{"formula": "Lu2NiSn6", "sg": "Cmmm", "lab value": "volume 23.24 Å³/atom (diffraction)", "xc": "r2SCAN", "V/N [A^3/atom]": 23.3}
{"formula": "RbNaPtAs2", "sg": "Cmme", "xc": "r2SCAN", "mass per unit volume [g/cc]": 4.53, "ΔE vs. competing phases [meV per atom]": 70, "cohesive energy (E_coh) [eV per atom]": 3.19}
{"formula": "Ac2PbBiSb3", "sg": "P-4m2", "xc": "r2SCAN+rVV10", "calculated energy band gap [eV]": 0.00}
{"formula": "Li4CrReO6", "sg": "C2", "xc": "r2SCAN+rVV10", "mass per unit volume [g/cc]": 5.86, "ΔE vs. competing phases [meV per atom]": 39, "cohesive energy (E_coh) [eV per atom]": 5.12}
{"formula": "BaZnSiS4", "sg": "Ama2", "xc": "HSE06", "calculated energy band gap [eV]": 3.99}
{"formula": "cesium chloride", "sg": "P-6m2", "lab value": "CsCl (Pm-3m): band gap 8.3 eV", "xc": "HSE06", "calculated min. direct gap [eV]": 6.23}
{"formula": "Cs2AgNbS4", "sg": "Fddd", "xc": "r2SCAN+rVV10", "formation enthalpy [eV per atom]": -1.23}
{"formula": "cubic strontium manganite", "lab value": "SrMnO3 (4H hexagonal perovskite, P63/mmc): band gap 2.5 eV (film, UV-Vis transmission)", "xc": "PBEsol+DMFT at 600 K, paramagnetic", "largest instantaneous local magnetic moment along one axis from DMFT [μ_B]": 3.12, "largest long-lived local moment along one axis in paramagnetic DMFT [μ_B]": 2.9, "E_g (DMFT, paramagnetic) [eV]": 1.4}
{"formula": "LuRh2In", "sg": "Fm-3m", "xc": "r2SCAN", "formation enthalpy [eV per atom]": -0.87}
{"formula": "Rb2MgSb4O12", "sg": "C2/m", "xc": "r2SCAN+rVV10", "net spin moment [μB/atom]": 0.00}
{"formula": "ScTiVMoC4", "sg": "P3m1", "xc": "r2SCAN", "max. atomic moment [μ_B]": 0.29, "net magnetization [T]": 0.00, "absolute spin polarisation at the Fermi level [%]": 0.0, "energy advantage of parallel spin alignment over the best alternative arrangement [meV per magnetic atom]": -2}
{"formula": "K2AgBi", "sg": "Cmcm", "xc": "HSE06", "formation enthalpy [eV per atom]": -0.40}
{"formula": "Ti5Al11", "sg": "I-4m2", "xc": "r2SCAN", "formation enthalpy [eV per atom]": -0.45}
{"formula": "AuSbTe", "sg": "C2/m", "xc": "r2SCAN+rVV10", "formation enthalpy [eV per atom]": -0.10}
{"formula": "Sr3MnTc2O8", "sg": "Pmc21", "xc": "r2SCAN+U", "calculated min. direct gap [eV]": 1.72}
{"formula": "Cs2MgBrCl3", "sg": "Pnma", "xc": "HSEsol", "V/N [A^3/atom]": 35.7}
{"formula": "CsFeF3", "sg": "C2/m", "lab value": "CsFeF3 (6H hexagonal perovskite, P63/mmc): saturation moment per atom 0.262 μB (4.2 K)", "xc": "r2SCAN+rVV10", "net spin moment [μB/atom]": 0.40}
{"formula": "LiCu2PS4", "sg": "I-42m", "xc": "r2SCAN", "V/N [A^3/atom]": 17.8}
{"formula": "SeO2", "sg": "P42/mbc", "xc": "diffusion Monte Carlo on cohesion (with LDA's fixed nodes, against r2SCAN+rVV10)", "ΔE_coh (DMC − DFT) [eV per atom]": -0.25}
{"formula": "Mn2O3(OH)", "sg": "Pm", "xc": "r2SCAN+U", "remark": "the magnetic order is undecided", "max. atomic moment [μ_B]": 3.37, "net magnetization [T]": 1.14, "energy advantage of parallel spin alignment over the best alternative arrangement [meV per magnetic atom]": 0.0}
{"formula": "K9Rh2O9", "sg": "P1", "xc": "r2SCAN", "remark": "the magnetic order is undecided", "net spin moment [μB/atom]": 0.00}
{"formula": "FeCo3", "sg": "P4/mmm", "xc": "r2SCAN", "max. atomic moment [μ_B]": 3.03, "net magnetization [T]": 2.23, "absolute spin polarisation at the Fermi level [%]": 58, "energy advantage of parallel spin alignment over the best alternative arrangement [meV per magnetic atom]": 106}
{"formula": "Sc3RhPt2Sn3", "sg": "P-62m", "xc": "r2SCAN", "mass per unit volume [g/cc]": 9.51, "ΔE vs. competing phases [meV per atom]": -27, "cohesive energy (E_coh) [eV per atom]": 5.36, "electronic DOS g(E_F) [per eV per atom]": 0.28}
{"formula": "MgMnF6", "sg": "Fm-3m", "xc": "PBE", "calculated min. direct gap [eV]": 2.16}